{"formula": "BaSrSnO₄", "sg": "Cmcm", "xc": "r2SCAN", "effective electron mass in the c direction [m_0]": 0.37, "me* along a [m_0]": 0.37, "electron effective mass along the b axis [m_0]": 0.42}
{"formula": "Ir₃CuZn₄", "sg": "I4/mmm", "xc": "r2SCAN", "second-order elastic constant C11 [GPa]": 342, "second-order elastic constant C12 [GPa]": 93.5, "second-order elastic constant C13 [GPa]": 177, "second-order elastic constant C33 [GPa]": 253, "second-order elastic constant C44 [GPa]": 116, "second-order elastic constant C66 [GPa]": 38.9}
{"formula": "CuC₁₀N₂H₈I₂Cl₂", "sg": "P1̄", "xc": "r²SCAN+rVV10", "calculated bandgap energy [eV]": 1.52}
{"formula": "La₂ZnGa₂", "sg": "C2/m", "xc": "r2SCAN", "remark": "metallic, and in good metals electrons carry most of the heat", "ratio of bulk modulus to shear modulus": 1.89, "longitudinal sound velocity [km s⁻¹]": 3.85, "speed of sound (transverse waves) [km s⁻¹]": 2.14, "average speed of sound [km s⁻¹]": 2.39, "Debye temperature [K]": 244, "minimum phonon thermal conductivity [W/m-K]": 0.53}
{"formula": "C₁₄H₁₀N₄O₆Zn", "sg": "P1̄", "xc": "r²SCAN+rVV10", "mean Bader charge on zinc atoms [e]": 1.39, "mean Bader charge on carbon atoms [e]": 0.57, "mean Bader charge on oxygen atoms [e]": -1.26, "mean Bader charge on nitrogen atoms [e]": -1.29, "mean Bader charge on hydrogen atoms [e]": 0.34}
{"formula": "Th₂Cu", "sg": "I4/mcm", "xc": "r2SCAN", "atomic volume [Å3/atom]": 25.5, "experiment": "volume = 26.00 Å³/atom (diffraction)"}
{"formula": "Sc₃GaO", "sg": "P6₃/mmc", "xc": "r2SCAN", "ε2 at 3 eV excluding the intraband (Drude) term": 11, "ε2 at 5 eV excluding the intraband (Drude) term": 8.9}
{"formula": "FeAgSb₆", "sg": "C2/m", "xc": "r²SCAN+rVV10", "ρλ figure of merit along the worst transport axis [×10⁻¹⁶ Ω m²]": 47.8, "degree of spin polarization of the current [%]": 43}